Computed values

Formula & Symmetry & Case & measured & Theory & Remark & Result \\
\hline
CuAlSe2 & R-3m & - & - & SevenNet-l3i5 (machine-learned potential) & - & elastic constant C44 6.58 GPa; Poisson's ratio (Hill average) 0.368 \\
A15 Mo$_{3}$Ga & #223 & - & volume = 15.05 Å³/atom (35 K, diffraction) & r2SCAN+SOC & - & volume 15 Å³/atom \\
Ru2PtNi & P-6m2 & - & - & DFT-LDA & doubtful: the average over energy may be far from the value at the Fermi level itself, and can even change the other way & density of states within about 0.2 eV of the Fermi level 1.197 states/eV per atom \\
zinc-blende InP & F-43m & -0.75% biaxial strain in the (111) plane & unstrained InP (F-43m): volume = 25.27 Å³/atom (diffraction) & GGA-PBEsol & - & volume 25 Å³/atom \\